DFT results

NiBiO4 [I41md] | PBEsol | mean atomic volume: 12 Å3/atom
YRu4As2P10 [P1] | r2SCAN | mean atomic volume: 16 Å3/atom
SrAuO<sub>2</sub> (strontium gold oxide) [R-3m, no. 166] | TM | mean atomic volume: 20 Å3/atom
LiBaBi [P63/mmc] | vdW-DF-cx | mean atomic volume: 33 Å3/atom
Sc6Se5S [C2/m] | PBEsol | mean atomic volume: 19 Å3/atom
LaYMg<sub>5</sub>Cd intermetallic [P4/mmm, no. 123] | r²SCAN+D3(BJ) | mean atomic volume: 24 Å3/atom
Ni<sub>3</sub>Bi<sub>2</sub>Te<sub>2</sub> (nickel bismuth telluride) [C2/m, no. 12] | r²SCAN+rVV10 | mean atomic volume: 21 Å3/atom
B3 Ga1 N3 P1 [P3m1, no. 156] | PBEsol | mean atomic volume: 9 Å3/atom
Bi1 La1 O2 Se1 [P2<sub>1</sub>/m, no. 11] | r²SCAN+D4 | mean atomic volume: 21 Å3/atom
Mg<sub>2</sub>ZnCoF<sub>8</sub> (magnesium zinc cobalt fluoride) [P-1, no. 2] | MACE-MPA-0 (machine-learned potential) | mean atomic volume: 12 Å3/atom
GeTe2 [P41212] | r2SCAN | mean atomic volume: 35 Å3/atom
CdBr<sub>2</sub> (cadmium bromide) [R-3m, no. 166] | r²SCAN+D3(BJ) | mean atomic volume: 29 Å3/atom
La4HF3Cl8 [Imm2] | SevenNet-0+D3(BJ) (machine-learned potential) | mean atomic volume: 23 Å3/atom
K<sub>2</sub>NiCl<sub>4</sub> (potassium nickel chloride) [I4/mmm, no. 139] | HSE06 | mean atomic volume: 26 Å3/atom
Ga4 In2 Se1 Te5 [Cm, no. 8] | PET-OMAD-S+D3(BJ) (machine-learned potential) | mean atomic volume: 28 Å3/atom
ordered Ba<sub>0.5</sub>Sr<sub>0.5</sub>LiBiTe<sub>3</sub> [Pm, no. 6] | HSE06 | mean atomic volume: 34 Å3/atom
Ti<sub>6</sub>Ga<sub>2</sub>C (titanium gallium carbide) [Fm-3m, no. 225] | PBEsol | mean atomic volume: 15 Å3/atom
LaLuW<sub>2</sub>O<sub>8</sub> (lanthanum lutetium tungsten oxide) [C2, no. 5] | PET-OMAD-S (machine-learned potential) | mean atomic volume: 13 Å3/atom
IrPt<sub>6</sub>Ag intermetallic [P4/mmm, no. 123] | r2SCAN | mean atomic volume: 15 Å3/atom
Er2O2Se [P-3m1] | PET-OMat-S (machine-learned potential) | mean atomic volume: 17 Å3/atom; vs expt.: volume 16.79 Å³/atom (diffraction)
TiAuAl [Cmcm] | HSE06 | mean atomic volume: 16 Å3/atom
ordered ZrIBr<sub>0.75</sub>Cl<sub>0.25</sub> [P1, no. 1] | r²SCAN+D3(BJ)-ATM | mean atomic volume: 30 Å3/atom
Pt<sub>2</sub>AuZn<sub>6</sub> intermetallic [C2/m, no. 12] | PET-MAD-S 1.6 (machine-learned potential) | mean atomic volume: 15 Å3/atom
YPt<sub>2</sub>Si (yttrium platinum silicide) [Pnma, no. 62] | r²SCAN+SOC | mean atomic volume: 17 Å3/atom
Sn2Te3 [R-3m] | r²SCAN+rVV10 | mean atomic volume: 32 Å3/atom
CsAu2P [Cmcm] | r2SCAN | mean atomic volume: 32 Å3/atom
CaPb2SnTe4 [P2/m] | PBEsol | mean atomic volume: 33 Å3/atom
ordered TiTa<sub>0.5</sub>Nb<sub>0.5</sub>C<sub>2</sub> [P4mm, no. 99] | r2SCAN | mean atomic volume: 11 Å3/atom
Co<sub>3</sub>Rh<sub>2</sub>NiAl<sub>6</sub> intermetallic [Immm, no. 71] | PET-OMat-S (machine-learned potential) | mean atomic volume: 12 Å3/atom
ordered Cd<sub>0.75</sub>Hg<sub>0.25</sub>S [Pm, no. 6] | PBEsol | mean atomic volume: 25 Å3/atom
MgZnHg2STe3 [Pm] | PBEsol | mean atomic volume: 30 Å3/atom
Al2 Ge1 Se1 [I-42d, no. 122] | r2SCAN | mean atomic volume: 24 Å3/atom